| crystal | space group | case | theory | remark | atomic volume [Å^3/atom] | observed |
|---|---|---|---|---|---|---|
| cubic ScPdSn intermetallic | F-43m | - | r2SCAN+rVV10 | - | 21.4 | - |
| orthorhombic ZnGeN2 | Pna21 | - | DFT-PBE | - | 11.7 | volume 11.40 Å³/atom (diffraction) |
| orthorhombic YGaAlN3 (yttrium gallium aluminum nitride) | Imm2 | under 4 GPa pressure | DFT-PBE | - | 11.0 | - |
| beta-CoAl | - | - | rSCAN | - | 11.2 | - |
| tetragonal Cu2CoMnO4 (copper cobalt manganese oxide) | I-4m2 | +1% equibiaxial strain in (001) | MACE-MPA-0 (machine-learned potential) | doubtful: it relaxed to a cell whose proportions differ from the given one's by over 8% | 10.6 | - |
| MnCoSi | Pnma | - | MACE-MPA-0 (machine-learned potential) | - | 12.0 | volume 12.34 Å³/atom (diffraction) |
| cubic K2MoCl6 (potassium molybdenum chloride) | Fm-3m | - | DFT (LDA) | - | 23.2 | volume 26.55 Å³/atom (diffraction) |
| trigonal ordered Mg0.5Zn0.5O | P3m1 | +0.8% equibiaxial strain in (0001) | PET-MAD-S 1.6 (machine-learned potential) | - | 11.9 | - |
| Nb3WC2 | Cm | - | PET-OMat-S (machine-learned potential) | - | 13.8 | - |
| Ir3Ag3Sb2 | P4mm | - | DFT-PBEsol | - | 17.0 | - |
| Co3NiCu2 | Cm | -2% uniaxial strain along [010] | MACE-MPA-0 (machine-learned potential) | - | 11.2 | - |
| hexagonal ordered Na0.5Li0.5S | P63/mmc | - | PET-OMAD-S (machine-learned potential) | - | 19.0 | - |
| monoclinic TiTaVSi6 (titanium tantalum vanadium silicide) | P2 | -2% equibiaxial strain in (001) | DFT-r2SCAN | - | 13.2 | - |
| trigonal LaGdO3 (lanthanum gadolinium oxide) | P3m1 | -1% equibiaxial strain in (0001) | DFT-PBE | - | 15.4 | - |
| trigonal GaAl2As3 (gallium aluminum arsenide) | P3m1 | - | PET-MAD-S 1.6 (machine-learned potential) | - | 22.9 | - |
| kesterite Cu2ZnSnSe4 | - | -1% [110] uniaxial strain | PET-OMAD-S (machine-learned potential) | - | 22.5 | unstrained Cu2ZnSnSe4 (I-42m): volume 22.93 Å³/atom (diffraction) |
| L12 Fe3Al | Pm-3m | - | DFT-PBEsol | - | 11.8 | - |
| wurtzite ZnS | P63mc | +3% uniaxial strain along [1-100] | DFT (LDA) | - | 18.8 | unstrained ZnS (P63mc): volume 19.81 Å³/atom (diffraction) |
| rhombohedral Cu5Ge2 (copper germanide) | R-3m | - | PET-MAD-S 1.6 (machine-learned potential) | - | 13.4 | - |
| orthorhombic HFeS2 | Cmcm | under 6 GPa pressure | CHGNet 0.3.0 (machine-learned potential) | - | 13.0 | - |
| trigonal TiCoNiSi6 (titanium cobalt nickel silicide) | P3m1 | -2% [1-100] uniaxial strain | DFT-PBEsol | - | 13.8 | - |
| Ti4V2CN | P-3m1 | - | PET-OMat-S (machine-learned potential) | - | 13.1 | - |
| monoclinic Pd2Au3Cu2Si3 (palladium gold copper silicide) | P2/m | - | DFT-PBEsol | - | 15.2 | - |
| AgIn | P-3m1 | +3% biaxial strain in the (0001) plane | PET-OMat-S (machine-learned potential) | - | 22.0 | - |